Calculated properties

CaF2 (P42/mnm, No. 136); PBE+D3(BJ); computed lowest direct band-gap energy E_dir: 6.742 eV [lab value: CaF2 (Fm-3m): smallest direct gap 12.1 eV (far-UV reflectance)]
SnO, freestanding sheet, uniaxial ε = +2% along the shortest lattice translation; PBE+D3(BJ); IP: 5.4 eV
ordered Zr0.5Ti0.5CrFe (Amm2, No. 38), -2% (010) biaxial strain; PBE; lattice constant a: 7.980 Å; b: 4.997 Å; cell parameter along the c axis: 8.126 Å; density: 7.271 g/cm3; mean NN distance: 2.479 Å; minimum distance from Cr to its nearest neighbors: 2.309 Å
BaB6 (Pm-3m, No. 221), +1.5% (111) biaxial strain; PBEsol (remark: without LO-TO splitting); highest optical phonon frequency at Γ: 1094 1/cm
Ta2Sr3S7 (C2/m, No. 12), under an applied pressure of 1 GPa; r2SCAN+rVV10; average volume per atom: 23 Å³ per atom
Li2CSe3 (P63/mcm); MACE-MPA-0 (machine-learned potential) (remark: doubtful: it relaxed to a cell whose proportions differ from the given one's by over 8%); average volume per atom: 19 Å³ per atom
TaNbSe5 (P1); MACE-MPA-0+D3(BJ) (machine-learned potential); K_0: 40 GPa
Mg4MnO5 (R-3m), -1.6% uniaxial strain along [0001]; PBE+U; maximum spin magnetic moment on a single atom: 4.525 μB